First-principles data

revTPSS predicts that Th3P4-type trizirconium tetranitride has a heat of formation of -1.63 eV/atom.

optB86b-vdW predicts that HoB2 in P6/mmm has a heat of formation of -0.67 eV/atom.

r²SCAN0 predicts that pretulite (scandium(III) phosphate) has a heat of formation of -3.26 eV/atom.

r²SCAN+D4 predicts that Pr3Ga3Ge2O10S3 in P-62c has a heat of formation of -2.38 eV/atom.

DFT (PBEsol) gives mullite-type Bi2Ga4O9 a heat of formation of -1.72 eV/atom.

In experiments on Sb2Se3 (Pnma), the formation enthalpy is -0.265 eV per atom (at 298.15 K, by direct synthesis calorimetry). rev-vdW-DF2 predicts that orthorhombic antimony(III) selenide in Pnma, #62 has a heat of formation of -0.25 eV/atom.

When AgGaS2 (I-42d) is measured, the formation enthalpy is -302.8 kJ/mol (298 K, EMF). OFR2 gives chalcopyrite AgGaS2 in I-42d a heat of formation of -0.55 eV/atom.

As measured, MgI2 (P-3m1) has a formation enthalpy of -86 kcal/mol (298 K). hybrid DFT (HSE06) gives CdI2-type MgI2 in P-3m1 a heat of formation of -1.21 eV/atom.

As measured, Os2Si3 (Pbcn) has a formation enthalpy of -49.5 kcal/mol, or -0.429 eV/atom (298 K). SCAN predicts that Os2Si3 in Pbcn has a heat of formation of -0.45 eV/atom.

As measured, K2O (Fm-3m) has a formation enthalpy of -361.5 kJ/mol (298 K). DFT (PBE) predicts that antifluorite potassium monoxide in Fm-3m, #225 has a heat of formation of -1.01 eV/atom.

Experiment gives CoO (Fm-3m) a formation enthalpy of -237.9 kJ/mol. r²SCAN0 gives rock-salt cobaltous oxide in Fm-3m, #225 a heat of formation of -1.81 eV/atom.

hybrid DFT (HSE06) predicts that monoclinic Tl2SnS3 in C2/m, #12 has a heat of formation of -0.44 eV/atom.

DFT (r2SCAN) gives RbTiO(AsO4) in Pna21 a heat of formation of -2.35 eV/atom.

r²SCAN0 gives orthorhombic thallium titanyl phosphate in Pna21, #33 a heat of formation of -2.63 eV/atom.

Measurements on CdSiP2 (I-42d) find a formation enthalpy of -108.8 kJ/mol, or -0.2819 eV/atom. r²SCAN+D4 gives chalcopyrite cadmium silicon diphosphide a heat of formation of -0.29 eV/atom.

r²SCAN-L gives tetragonal Tl4CdI6 in P4/mnc, #128 a heat of formation of -0.76 eV/atom.

r²SCAN+D3 gives gurimite (barium orthovanadate) a heat of formation of -3.17 eV/atom.

PET-OMATPES (a learned potential that was trained on r²SCAN), at its own relaxed structure and not DFT's gives hexagonal Mo5Ge3 in P63/mcm, #193 a heat of formation of -0.01 eV/atom.

In experiments on TiSi2 (Fddd), the formation enthalpy is -42.9 kcal/mol (298 K). RPA gives C54-titanium disilicide (at the r2SCAN geometry) (remark: from hcp Ti) a heat of formation of -0.46 eV/atom.

Experiment gives CuO (C2/c) a formation enthalpy of -157.3 kJ/mol (monoclinic). r²SCAN+U gives monoclinic copper monoxide in C2/c, #15 a heat of formation of -0.80 eV/atom.

Measurements on Ca2MgSi2O7 (P-421m) find a formation enthalpy of -3866 kJ/mol (molten-borate solution calorimetry). HSE06+D3 predicts that åkermanite (dicalcium magnesium disilicate) has a heat of formation of -3.16 eV/atom.

When HfRu (Pm-3m) is measured, the formation enthalpy is -183.6 kJ/mol (calorimetry). BEEF-vdW, with its ensemble's spread predicts that CsCl-type HfRu has a heat of formation of -0.81 eV/atom.

BLYP predicts that Heusler Ru2MnGa in Fm-3m, #225 has a heat of formation of -0.18 eV/atom.

In experiments on RbBr (Fm-3m), the formation enthalpy is -394.59 kJ/mol (298 K). revPBE predicts that rock-salt rubidium bromide in Fm-3m, #225 has a heat of formation of -1.76 eV/atom.